Comparing methods with experiment: lattice constant c

AgBiOS (P4/nmm). Calculations give 9.061 Å with HSE06+D3. In the lab it is 9.228 Å (tetragonal ZrSiCuAs type, powder XRD).

α-Pd3Mg (I4/mmm). Calculations give 15.87 Å with GGA-PBE and 15.76 Å with r2SCAN meta-GGA. Measurements give 15.653 Å (powder X-ray diffraction).

K2PbS2O8 (R-3m). Calculations give 21.06 Å with HSE06 hybrid DFT. In the lab it is 20.71 Å (palmierite).

DyNi10Si2 (P4/nmm). Calculations give 4.664 Å with GGA-PBE. Measurements give 4.66 Å (diffraction).

Hf2Al (I4/mcm). Calculations give 5.186 Å with GGA-PBEsol, 5.242 Å with r2SCAN meta-GGA and 5.258 Å with GGA-PBE. Measurements give 5.372 Å and 5.385 Å (CuAl2 type).

ScPdSn (P-62c). Calculations give 7.256 Å with r2SCAN meta-GGA. Measurements give 7.102 Å (X-ray diffraction) and 7.108 Å (X-ray diffraction).

C14 YOs2. Calculations give 8.971 Å with HSE06 hybrid DFT, 8.986 Å with PBE0, 8.925 Å with r2SCAN0, 8.784 Å with GGA-PBEsol, 8.93 Å with r2SCAN meta-GGA, 8.795 Å with PBE+D3, 8.874 Å with GGA-PBE and 8.748 Å with DFT-LDA. In the lab it is 8.79 Å (hexagonal Laves C14, MgZn2-type, 300 K, powder XRD) and 8.786 Å (MgZn2 type).

LaPtGe (I41md). Calculations give 14.92 Å with GGA-PBEsol, 15.11 Å with GGA-PBE and 15.02 Å with r2SCAN meta-GGA. Measurements give 14.955 Å (powder XRD) and 14.965 Å (tetragonal LaPtSi-type, ordered ternary variant of alpha-ThSi2, 300 K, powder XRD).